{"compound": "Ag₂LaYSe₄", "space_group": "#10", "method": "DFT (r2SCAN)", "volume [Å³ per atom]": 25.2}
{"compound": "Se4I4BrCl3", "space_group": "P1", "method": "HSE06+D3(BJ)", "volume [Å³ per atom]": 34.4}
{"compound": "MoV2S6", "space_group": "R-3", "system": "+1.6% uniaxial strain along [11-20]", "method": "PBEsol+DMFT", "maximum dynamically screened moment of a d shell in the paramagnetic state [Bohr magnetons]": 0.386, "max. instantaneous d moment [Bohr magnetons]": 1.855, "m*/m_band": 1.324}
{"compound": "chalcopyrite AgAlSe2", "space_group": "I-42d", "system": "at 1 GPa", "method": "DFT (r2SCAN)", "change in cell volume [%]": -1.617}
{"compound": "3R-NbS2", "space_group": "R3m", "method": "rMS-RPBEl", "density of states within about 0.4 eV of the Fermi energy [states/eV per atom]": 0.701}
{"compound": "Li₂CdZnSb₂", "space_group": "#160", "method": "hybrid DFT (HSE06)", "effective mass of electrons [m_0]": 0.09}
{"compound": "Al₃GaN₂AsP", "space_group": "#8", "method": "HISS", "volume [Å³ per atom]": 15.2}
{"compound": "Ag₉Au", "space_group": "#123", "method": "EAM (force field)", "remark": "without LO-TO splitting", "highest-frequency Γ mode without LO–TO splitting [1/cm]": 172}
{"compound": "Cs₂TeCl₄I₂", "space_group": "#139", "system": "P = 4.5 GPa", "method": "DFT-PBEsol", "lowest zone-center optical phonon frequency (negative if imaginary) [1/cm]": 33.14, "mean clamped-ion dielectric constant": 6.449, "n_avg (long-wavelength limit, mean over directions)": 2.539}
{"compound": "Ag₃LuBr₆", "space_group": "#146", "system": "in the Na₃LuBr₆ lattice", "method": "TASK", "calculated energy band gap [eV]": 3.67}
{"compound": "Pb₃Sn₃S₂Se₄", "space_group": "#164", "system": "+1.5% [11̄00] uniaxial strain", "method": "SG4", "remark": "without LO-TO splitting", "highest-frequency Γ mode without LO–TO splitting [1/cm]": 224}
{"compound": "NaH", "space_group": "#160", "method": "DFT (r2SCAN)", "remark": "without LO-TO splitting", "highest-frequency Γ mode without LO–TO splitting [1/cm]": 963, "lab value": "NaH (Fm-3m): highest zone-centre phonon = 500.3 cm⁻¹ (powder, zone-centre TO phonon)"}